First-principles data

InNi2Gd2 (#127) by DFT-r2SCAN -> volume per atom 20.2 Å³/atom
PtPd2Ti3Ge2Si (#38), +3% strain along [001], no Poisson relaxation by PET-OMat-S (machine-learned potential) -> E(ε) − E(0) 9.859 meV per atom, uniaxial tensile stress (negative in compression) 6.595 GPa
Cu2SrO2 (#141), (100)-plane biaxial strain: +2% by DFT-HSE06 -> unit-cell parameter c 10.03 Å, mass per unit volume 5.402 g cm⁻³, mean nearest-neighbour (NN) spacing 1.983 Å, shortest O nearest-neighbour distance 1.849 Å, first-shell O bond distance (max.) 1.863 Å, out-of-plane strain normal to (100) -1.968 %; vs experiment: unstrained Cu2SrO2 (I41/amd): a = 5.48, c = 9.82 Å, density = 5.51 g/cm³ (single crystal, direct density measurement)
C10H20MgO12 (P-1) by rVV10 -> electron effective mass 2.05 m_0